With optB88-vdW, we obtain for RhNb (space group P4/mmm) an enthalpy of formation of -0.42 eV per atom.

With SCAN, we obtain for MoReS4 (space group P-3m1) (remark: doubtful: it includes the strain energy of another functional's geometry) an enthalpy of formation of -0.59 eV per atom.

With PBE, we obtain for Ga2GeSiO7 (space group Cm) an enthalpy of formation of -1.99 eV per atom.

With PET-OMAD-S (machine-learned potential), we obtain for ReMo2TiS8 (space group Imm2) (remark: doubtful: it includes the strain energy of another functional's geometry) an enthalpy of formation of -0.98 eV per atom.

Calculations on ZnLiC12 (space group P6/mmm) with r2SCAN yield an enthalpy of formation of -0.02 eV per atom.

With r²SCAN+rVV10, we obtain for Sn4SSeTe6 (space group Pm) (remark: doubtful: it includes the strain energy of another functional's geometry) an enthalpy of formation of -0.10 eV per atom.

Calculations on SnCuAg2 (space group Pm) with PBE yield an enthalpy of formation of 0.04 eV per atom.

With PBE, we obtain for Pt4Cu3CaO12 (space group Im-3) an enthalpy of formation of -0.75 eV per atom.

With r2SCAN, we obtain for SnAlMo2Ti4 (space group R-3m) (remark: doubtful: it includes the strain energy of another functional's geometry) an enthalpy of formation of -0.33 eV per atom.

Calculations on Ga3PAs2 (space group Cc) with PBEsol yield an enthalpy of formation of -0.34 eV per atom.

In the lab, ZnS (phase not stated) shows a formation enthalpy of -205.98 kJ/mol, or -1.0674 eV/atom (298.15 K). Calculations on 10H-zinc sulfide (input structure: variant 1 in space group P63mc) with PET-OMat-S+D3(BJ) (machine-learned potential) yield an enthalpy of formation of -0.87 eV per atom.

With SCAN, we obtain for InGaAsSb (space group Pmm2) (remark: doubtful: it includes the strain energy of another functional's geometry) an enthalpy of formation of -0.21 eV per atom.

With vdW-DF, we obtain for SbB3N4 (space group P-6m2) (remark: doubtful: it includes the strain energy of another functional's geometry) an enthalpy of formation of 1.07 eV per atom.

Experiment gives RuHf (Pm-3m) a formation enthalpy of -183.6 kJ/mol (calorimetry). Calculations on CsCl-type RuHf with PW91 yield an enthalpy of formation of -0.80 eV per atom.

Calculations on Ga3In5Au4 (space group P-43m) with r2SCAN yield an enthalpy of formation of -0.24 eV per atom.

Calculations on Y2ScInN4 (space group R3m) with PBEsol yield an enthalpy of formation of -1.36 eV per atom.